First-principles data

monoclinic ZnAl3GeN5 (Cm) by BEEF-vdW → volume 11.1 Å³/atom
orthorhombic yttrium orthoscandate (Ibca) by r²SCAN → volume 13.4 Å³/atom
monoclinic Fe2Pt (P2/m) by r²SCAN → volume 13.4 Å³/atom
tetragonal strontium dioxide (I4/mmm) by HSE06 → volume 14.0 Å³/atom; vs observed: volume 13.76 Å³/atom (diffraction)